Simulation summary

As measured, PuSi (Pnma) has a volume of 21.85 Å³/atom (diffraction). HSE06 predicts that PuSi (plutonium monosilicide) (space group Pnma) has a cell volume per atom of 22.6 Å^3/atom.
SG4 predicts that C14H4Se12 (space group P-1) has a calculated band-gap energy of 0.75 eV.
optPBE-vdW predicts that As2Cu4Sc (space group P4_2/mnm) has a N(E) within ~0.4 eV of E_F of 0.326 states/eV per atom.
r2SCAN predicts that FeNb6Rh (space group Pm-3) has a cell volume per atom of 16.6 Å^3/atom.